First-principles data

At the r2SCAN+U level, Pr2NiZrO6 [P21/c] (remark: 4f moments left out) shows a largest atomic magnetic moment of 1.71 μ_B, a saturation magnetic polarisation J_s of 0.00 T and a ferromagnetic stabilization energy relative to the lowest competing magnetic order of -4 meV per magnetic atom.

At the DFT (r2SCAN) level, UCoGa5 [P4/mmm] shows a V/N of 17 Å³ per atom. Experiment gives it a volume of 17.24 Å³/atom (diffraction).

At the r2SCANh level, BaZr(BO3)2 [No. 166] shows an enthalpy of formation of -3.2 eV atom⁻¹.

According to DFT-PBE, U4Tc7Ge6 [No. 229] has an enthalpy of formation of -0.4 eV atom⁻¹.